Simulation summary

Compound; Symmetry; Case; Method; Remark; Result; experiment
GeBiSbTe4; -; atomically thin sheet; PBE0@PBE; doubtful: the step to a band edge, which was taken from another method's bands, may not hold here; "theoretical widest band gap in the vicinity of the Fermi level 1.337 eV; theoretical energy gap between occupied and unoccupied states 1.337 eV"; -
VSeO4; P21/c; -; DFT (PBEsol); doubtful; theoretical widest band gap in the vicinity of the Fermi level 1.531 eV; -
CsCaYTe3; Cmcm; -; hybrid DFT (HSE06); -; "theoretical widest band gap in the vicinity of the Fermi level 2.309 eV; theoretical energy gap between occupied and unoccupied states 2.309 eV"; -
FeSi-type ruthenium monosilicide; -; -; DFT (LDA); -; "theoretical widest band gap in the vicinity of the Fermi level 0.213 eV; theoretical energy gap between occupied and unoccupied states 0.213 eV"; band gap 0.26 eV (electrical transport)
Ba2ZrSnO6; Fm-3m; -; RPBE; -; "theoretical widest band gap in the vicinity of the Fermi level 3.586 eV; theoretical energy gap between occupied and unoccupied states 3.586 eV"; BaZr0.5Sn0.5O3 (alloy, Pm-3m): band gap 4.2 eV (UV-vis diffuse reflectance at room temperature)
Ge5Si9; R3m; -; DFT (LDA); doubtful; "theoretical widest band gap in the vicinity of the Fermi level 0.422 eV; theoretical energy gap between occupied and unoccupied states 0.422 eV"; -
Li3Bi (lithium bismuthide); P6_3/mmc; -; r²SCAN+D3(BJ); -; "theoretical widest band gap in the vicinity of the Fermi level 0.738 eV; theoretical energy gap between occupied and unoccupied states 0.738 eV"; Li3Bi (Fm-3m): band gap 0.7 eV (thermal gap)
ordered Sr0.6Ca0.4O; C2/m; neutral Sr monovacancy (site 1 of 2), simulation box of 30 atoms; RPBE; -; "theoretical widest band gap in the vicinity of the Fermi level 3.889 eV; theoretical energy gap between occupied and unoccupied states 0.000 eV"; -
Pb3S2Se; Cmmm; -; DFT (PBEsol); -; "theoretical widest band gap in the vicinity of the Fermi level 0.248 eV; theoretical energy gap between occupied and unoccupied states 0.248 eV"; -
Mg2GeSiO6; R3; -; HSE06@PBE; -; "theoretical widest band gap in the vicinity of the Fermi level 6.868 eV; theoretical energy gap between occupied and unoccupied states 6.868 eV"; -
GaAs (gallium arsenide); P3m1; Mn-for-Ga substitution, substitution level 1/18; HSE03; doubtful: the step to a band edge, which was taken from another method's bands, may not hold here; "theoretical widest band gap in the vicinity of the Fermi level 0.472 eV; theoretical energy gap between occupied and unoccupied states 0.000 eV"; GaAs (phase not stated): band gap 1.42 eV (approximate, undoped)
InGaS2; Pmn21; -; HSE06@PBE; doubtful; "theoretical widest band gap in the vicinity of the Fermi level 2.203 eV; theoretical energy gap between occupied and unoccupied states 2.203 eV"; -
ordered Hf0.25Zr0.75O2; I-42m; Y-for-Zr substitution (site 2 of 2), 16.7% Y substitution; WC; doubtful: the moment doesn't fit the electron count, so bands are partly filled on this k-mesh; "theoretical widest band gap in the vicinity of the Fermi level 3.911 eV; theoretical energy gap between occupied and unoccupied states 0.000 eV"; -
MgCdIn4S8; F-43m; Zn substituting for In, 12.5% Zn; hybrid DFT (HSE06); -; "theoretical widest band gap in the vicinity of the Fermi level 2.176 eV; theoretical energy gap between occupied and unoccupied states 0.000 eV; total magnetization of the cell 1 Bohr magnetons; highest spin moment of any atom 0.111 Bohr magnetons"; -
ordered Ge0.25Si0.75O2; Pmmm; Cl-for-O substitution (site 4 of 4), 12.5% Cl substitution; PBE+D3; -; "theoretical widest band gap in the vicinity of the Fermi level 1.880 eV; theoretical energy gap between occupied and unoccupied states 0.000 eV"; -
Zn3In2S6; P3m1; neutral Zn monovacancy (site 3 of 3), simulation box of 33 atoms; optB88-vdW; doubtful: the moment doesn't fit the electron count, so bands are partly filled on this k-mesh; "theoretical widest band gap in the vicinity of the Fermi level 1.302 eV; theoretical energy gap between occupied and unoccupied states 0.000 eV"; undoped Zn3In2S6 (P3m1): band gap 2.8 eV (optical absorption)